Formula; Space group; System; Theory; Remark; Average volume per atom [Å³ per atom]; lab value
PdCo2Sn4; C2/m; -0.8% biaxial strain in the (100) plane; MACE-MPA-0 (machine-learned potential); -; 19; -
ZrCoNi; Cmcm, #63; -; DFT-PBEsol; -; 14; -
In2AlPAs2; Pm, #6; +2% uniaxial strain along [001]; DFT-PBEsol; -; 26; -
SrVCoP2; I-4m2, #119; -; DFT (r2SCAN); doubtful; 18; -
BaAg2As2; I4/mmm, #139; -0.8% uniaxial strain along [001]; DFT-PBEsol; -; 23; unstrained BaAg2As2 (I4/mmm): volume 23.02 Å³/atom (295 K, diffraction)
Mg2ZrPbO6; R3, #146; -; DFT-PBEsol; -; 12; -
Sr4CaS5; I4/mmm; -; PET-OMat-S (machine-learned potential); -; 27; -
BaOsN3; Pmc2_1, #26; -; PET-OMat-S (machine-learned potential); -; 20; -